Calculated properties

Task: estimate the MACE-MPA-0 (machine-learned potential) result for monoclinic ScGaSi₂O₇ (C2) (remark: without LO-TO splitting).
Answer: highest zone-center phonon 1086 cm-1

Task: estimate the PBE result for w-aluminum nitride (-4.5% [112̄0] uniaxial strain) (remark: without LO-TO splitting).
Answer: highest zone-center phonon 722 cm-1
Measurements on AlN (F-43m) find a highest zone-centre phonon of 646 cm⁻¹ (film, infrared spectroscopic ellipsometry).

Q: What does PBEsol give for MgIn2S4 (Fd-3m) (remark: without LO-TO splitting)?
A: The highest zone-center phonon is 346 cm-1.

Q: What does PBEsol+D3(BJ) give for rhombohedral HgZnSeTe (R3m) (remark: without LO-TO splitting)?
A: The highest zone-center phonon is 218 cm-1.

Q: What does LDA give for trigonal TiAsCl (P3m1) ((0001) in-plane biaxial strain of +1%) (remark: without LO-TO splitting)?
A: The highest zone-center phonon is 327 cm-1.

Q: What does SevenNet-0+D3(BJ) (machine-learned potential) give for cubic MgCdGa₄O₈ (F4̄3m) (remark: without LO-TO splitting)?
A: The highest zone-center phonon is 741 cm-1.

Task: estimate the PBE+D3(BJ) result for CdZnO2 (Pmc21) (+2.25% biaxial strain in the (010) plane) (remark: without LO-TO splitting).
Answer: highest zone-center phonon 526 cm-1

Q: What does revPBE give for fluorite calcium fluoride (strained +6.75% in shear between [001] and [110]) (remark: without LO-TO splitting)?
A: The highest zone-center phonon is 299 cm-1.
In experiments on unstrained CaF2 (fluorite, Fm-3m), the highest zone-centre phonon is 320 cm⁻¹ (Raman spectroscopy).

Task: estimate the PBE result for c-boron phosphide ((001) in-plane biaxial strain of +2.25%) (remark: without LO-TO splitting).
Answer: highest zone-center phonon 774 cm-1
As measured, unstrained BP (zinc blende, F-43m) has a highest zone-centre phonon of 794 cm⁻¹ (300 K, Raman scattering).

Task: estimate the CHGNet 0.3.0+D3(BJ) (machine-learned potential) result for rhombohedral Sb₂Te₃ (antimony tritelluride) (R3̄m) ((0001) in-plane biaxial strain of -0.5%) (remark: without LO-TO splitting).
Answer: highest zone-center phonon 126 cm-1
In experiments on unstrained Sb2Te3 (rhombohedral, R-3m), the highest zone-centre phonon is 165 cm⁻¹ (Raman spectroscopy).

Q: What does vdW-DF-cx give for cubic Cr₃GaO (Pm3̄m) (pressure: 15 GPa) (remark: without LO-TO splitting)?
A: The highest zone-center phonon is 584 cm-1.

Task: estimate the Stillinger-Weber (force field) result for trigonal CdZn₅S₄Se₂ (P3m1) (remark: without LO-TO splitting).
Answer: highest zone-center phonon 455 cm-1

Q: What does PET-MAD-S 1.6 (machine-learned potential) give for hexagonal MgBa₆Sc (P6̄m2) (remark: without LO-TO splitting)?
A: The highest zone-center phonon is 116 cm-1.

Task: estimate the PBE result for ferroelectric lithium tantalate (+0.75% [112̄0] uniaxial strain) (remark: without LO-TO splitting).
Answer: highest zone-center phonon 882 cm-1

Q: What does PBEsol give for trigonal CdHgS₂ (P3m1) ((101̄0) in-plane biaxial strain of +2.4%) (remark: without LO-TO splitting)?
A: The highest zone-center phonon is 281 cm-1.

Q: What does PET-OMat-S (machine-learned potential) give for cubic Ru₃RhAl₄ (Im3̄m) (remark: without LO-TO splitting)?
A: The highest zone-center phonon is 344 cm-1.

Q: What does SevenNet-0 (machine-learned potential) give for tetragonal Pb₂HfTiO₆ (P4mm) (remark: without LO-TO splitting)?
A: The highest zone-center phonon is 737 cm-1.

Task: estimate the PBE+D3(BJ) result for MoSeTe (P-3m1) (+2% biaxial strain in the (0001) plane) (remark: without LO-TO splitting).
Answer: highest zone-center phonon 317 cm-1

Q: What does LDA give for rhombohedral Ge₉Si (R3m) (remark: without LO-TO splitting)?
A: The highest zone-center phonon is 399 cm-1.

Task: estimate the PET-OMAD-S (machine-learned potential) result for monoclinic PbSi₂N₄ (P2₁/m) (remark: without LO-TO splitting).
Answer: highest zone-center phonon 994 cm-1

Task: estimate the PBEsol result for RbCdSb (P4/nmm) (remark: without LO-TO splitting).
Answer: highest zone-center phonon 143 cm-1

Q: What does SevenNet-l3i5 (machine-learned potential) give for NbMn2Al (Fm-3m) (on the lattice of VMn2Al) (remark: without LO-TO splitting)?
A: The highest zone-center phonon is 400 cm-1.

Task: estimate the GFN1-xTB (tight binding) result for Ge7Si (Pmm2) (+1.5% biaxial strain in the (100) plane) (remark: without LO-TO splitting).
Answer: highest zone-center phonon 302 cm-1

Task: estimate the PET-OMat-S (machine-learned potential) result for Mg6S4SeTe (P3m1) (remark: without LO-TO splitting).
Answer: highest zone-center phonon 383 cm-1

Q: What does PBE+D4 give for trigonal AgLiClBr (P3m1) ((101̄0) in-plane biaxial strain of +3%) (remark: without LO-TO splitting)?
A: The highest zone-center phonon is 251 cm-1.

Task: estimate the PBE result for antifluorite magnesium stannide (pressure: 2 GPa) (remark: without LO-TO splitting).
Answer: highest zone-center phonon 262 cm-1
When Mg2Sn (antifluorite, Fm-3m) at ambient pressure is measured, the highest zone-centre phonon is 221 cm⁻¹ (ceramic, 300 K, Raman spectroscopy).

Q: What does GFN1-xTB (tight binding) give for WMoSe4 (Pmmn) (remark: without LO-TO splitting)?
A: The highest zone-center phonon is 305 cm-1.

Task: estimate the MACE-MPA-0 (machine-learned potential) result for monoclinic InAlO₃ (Cm) (remark: without LO-TO splitting).
Answer: highest zone-center phonon 690 cm-1

Q: What does GFN1-xTB (tight binding) give for rhombohedral bismuth triselenide (R3̄m) (pressure: 1.5 GPa) (remark: without LO-TO splitting)?
A: The highest zone-center phonon is 210 cm-1.
Measurements on Bi2Se3 (rhombohedral, R-3m) at ambient pressure find a highest zone-centre phonon of 174 cm⁻¹ (Raman spectroscopy).

Task: estimate the PET-OMat-S (machine-learned potential) result for CdZn2P2 (P-42m) (remark: without LO-TO splitting).
Answer: highest zone-center phonon 353 cm-1

Task: estimate the PBE result for orthorhombic WMoO₆ (Amm2) (+1.5% [010] uniaxial strain) (remark: without LO-TO splitting).
Answer: highest zone-center phonon 946 cm-1

Task: estimate the PET-OMat-S (machine-learned potential) result for tetragonal NiCuAl₃ (I4mm) (remark: without LO-TO splitting).
Answer: highest zone-center phonon 289 cm-1